compound & space group & system & method & result & lab value \\
\hline
MgSiN2 & R-3m & - & r²SCANh & computed lowest direct bandgap 6.92 eV; D$_{calc}$ 4.01 g/cm³; energy relative to competing phases 288 meV/atom & MgSiN2 (Pna21): smallest direct gap = 6.35 eV (film, optical transmittance), density = 3140 kg/m³ (ceramic, 300 K) \\
Lu$_{3}$Se$_{5}$TeY & Cm & - & optB86b-vdW & heat of formation -1.75 eV atom⁻¹ & - \\
Li$_{3}$N$_{5}$Zr$_{3}$ & R3m & - & DFT-r2SCAN & D$_{calc}$ 4.82 g/cm³; energy relative to competing phases 7 meV/atom & - \\
MnFeO3 & Cc & - & r²SCAN+U & computed lowest direct bandgap 1.55 eV & - \\
Ag$_{3}$Cl$_{10}$Ni$_{2}$ & C2/m & - & r²SCAN+U+rVV10 & D$_{calc}$ 3.99 g/cm³; energy relative to competing phases 24 meV/atom & - \\
Cd$_{13}$Cl$_{38}$LiTi$_{6}$ & R$\bar{3}$ & - & DFT-r2SCAN & D$_{calc}$ 3.55 g/cm³; energy relative to competing phases 61 meV/atom; cohesion energy 3.08 eV atom⁻¹; density of states at the Fermi level 0.13 per eV per atom & - \\
Al$_{3}$Ti$_{2}$Zr$_{2}$ & P6/mmm & ISPIN = 1 & DFT-r2SCAN & heat of formation -0.38 eV atom⁻¹ & - \\
CuKP & P6$_{3}$/mmc & - & DFT-r2SCAN & volume per atom 22.6 Å^3/atom & - \\